DFT results

formula; symmetry; system; functional; result; experimental value
orthorhombic lead cadmium sulfide (Pb₂CdS₃); Imm2, no. 44; (100) surface plane, slab thickness = 4.2 Å; HISS; theoretical lowest direct band-gap energy E_dir 2.881 eV; -
monoclinic SrAl₂O₄ (strontium aluminate); C2, no. 5; -; rigid-ion Morse (force field); mean atomic volume 13.3 A^3/atom; SrAl2O4 (P21): volume = 13.71 Å³/atom (diffraction)
tetragonal BaBi₄O₆Cl₂; I4/mmm, no. 139; Cl-site Br, 1/4 substitution; r2SCAN+D3(BJ); substitution energy 0.30 eV; -
Sb2SeTe2; P2/m; sheet, 3 layers; rVV10; cleavage energy E_cl 0.42 J/m2; -
LiLuTe2; P-3m1; (11-20) surface, 8.4 Å film; HSE06; surface formation energy 0.54 J/m2; -
rhombohedral Hf₂Zr₂C₃O; R-3m, no. 166; O-site N, 1/4 substitution; vdW-DF2; DOS within ~0.4 eV of E_F 0.275 states/eV per atom; -
BaSr2Ga2Si2; -; (010) film, about 12 Å thick (on the ordered crystal's own axes), with Ca for the outermost Ba; PBEsol; DOS within ~0.2 eV of E_F 0.536 states/eV per atom; -
orthorhombic InGaAsSb (110); P222₁, no. 17; slab thickness = 8.6 Å; r2SCAN; "mean nearest-neighbour distance 2.556 Å; film thickness t from the outermost nuclear positions 7.445 Å; shortest nearest-neighbor distance 2.452 Å"; -